First-principles data

| crystal | space group | system | method | result | observed |
|---|---|---|---|---|---|
| trigonal Sc2O2S | P-3m1, no. 164 | - | DFT-r2SCAN | lattice constant a 3.532 Å; lattice constant c 6.257 Å; density 3.783 g/cm³; mean distance to the nearest neighbour 2.228 Å | - |
| LuAlSi | Cmcm | - | DFT-HSE06 | density of states within about 0.2 eV of the Fermi level 0.255 states/eV per atom | - |
| cubic RuV3 | Pm-3n, no. 223 | - | PET-OMAD-S (machine-learned potential) | volume 13 Å³ per atom | - |
| monoclinic GaIn3As3Sb | Pm, no. 6 | -1.5% uniaxial strain along [001] | PET-OMat-S (machine-learned potential) | energy relative to the unstrained cell 1.388 meV/atom; uniaxial stress, positive in tension -0.987 GPa | - |
| WN | P-62m | - | SOGGA | volume 11 Å³ per atom | WN (P-6m2): volume 10.23 Å³/atom (diffraction) |
| monoclinic NiCo2Si3P6 | C2, no. 5 | -2.4% biaxial strain in the (010) plane | DFT-PBEsol | volume 16 Å³ per atom | - |
| orthorhombic In4GaP3Bi2 | Imm2, no. 44 | - | PET-OMat-S (machine-learned potential) | shear modulus (Hill average) 18.35 GPa; Young's modulus (Hill average) 48.37 GPa; Poisson's ratio (Hill average) 0.318; longitudinal speed of sound in a polycrystal 3.470 km/s; transverse speed of sound in a polycrystal 1.792 km/s; elastic Debye temperature 191.8 K | - |
| rhombohedral ScAs3Te6 | R3m, no. 160 | - | DD-r2SCANH | calculated smallest direct gap 0.753 eV | - |